Computed values

Crystal; Space group; Case; Functional; Result; experimental value
alpha-NaMnO2; #12; -; r2SCAN+rVV10; "largest local moment 3.21 Bohr magnetons; spontaneous magnetization 0.00 T; energy change from FM to the most stable non-FM ordering -75 meV per magnetic atom"; ordered moment 2.92 μB (for Mn, neutron powder diffraction)
LiMnGeF7; #34; -; r2SCAN+rVV10; "largest local moment 4.17 Bohr magnetons; spontaneous magnetization 0.00 T; energy change from FM to the most stable non-FM ordering -15 meV per magnetic atom"; -
PtP4F12; #217; -; r2SCAN+D4; ΔEf -2.5 eV atom⁻¹; -
HfMoO4(TeO3); P3m1; compare: mixture; LDA; "LDA equilibrium volume 13.78 Å³/atom; LDA-calculated formation enthalpy ΔHf at 0 K -2.330 eV atom⁻¹"; -
LaGaO3; #74; -; r2SCAN; theoretical minimum direct band gap 4.32 eV; LaGaO3 (orthorhombic perovskite, Pnma): band gap 4.4 eV
CrVO4-III; -; -; HSE06; theoretical minimum direct band gap 3.98 eV; -
Mn2Rh4AlSb; #123; -; r2SCAN; "calculated density 9.60 g/cc; E_hull (compound itself excluded from the hull) 3 meV atom⁻¹; atomization energy per atom 4.99 eV atom⁻¹; density of states at the Fermi level 0.27 per eV per atom"; -
ordered RbMg0.5Zn0.5Br3; #83; -; HSE06, on r2SCAN's cells; "pressure coefficient of the HSE06 band gap 162.6 meV per GPa; dE_g/d(ln V) (HSE06) -4.94 eV"; -